First-principles data

formula & symmetry & case & method & remark & calculated smallest direct gap [eV] & experiment \\
\hline
B4 ZnO & - & - & r2SCAN+D3(BJ) & - & 1.232 & band gap 3.3 eV (adamantine, 300 K) \\
cubic CaF$_2$ & - & at 2 GPa & DFT-HSE06 & - & 9.906 & CaF2 (Fm-3m) at ambient pressure: smallest direct gap 12.1 eV (far-UV reflectance) \\
zinc-blende GaP & - & (001)-plane biaxial strain: -1.5% & DFT-r2SCAN & - & 2.369 & unstrained GaP (F-43m): smallest direct gap 2.8 eV \\
tetragonal BaO$_2$ & - & (001)-plane biaxial strain: +1.2% & DFT-PBE & - & 2.280 & - \\
half-Heusler ScNiSb & F-43m & - & LDA+SOC & - & 1.253 & - \\
Zn2STe & P-4m2 & -1.5% biaxial strain in the (001) plane & HSEsol & - & 1.767 & - \\
wurtzite BN & - & at 8 GPa & GFN1-xTB (tight binding) & - & 9.815 & BN (hexagonal (layered), P63/mmc): smallest direct gap 6.42 eV (film, 300 K, photocurrent excitation spectroscopy) \\
CdSnS$_2$ & R3m & - & DFT-PBEsol & - & 1.288 & - \\
Ba$_2$NBr & R-3m & same cell size and shape as Ba$_2$NCl & DFT-r2SCAN & - & 1.091 & - \\
B$_2$AsN & P-4m2 & - & HSE03 & - & 0.569 & - \\
SnZnSe$_2$ & P-4m2 & - & DFT-r2SCAN & doubtful: the gap is so narrow that the bands may be crossed or inverted & 0.967 & - \\
ScAlN2 & P3m1 & - & GW (G0W0 from PBE) & - & 4.539 & - \\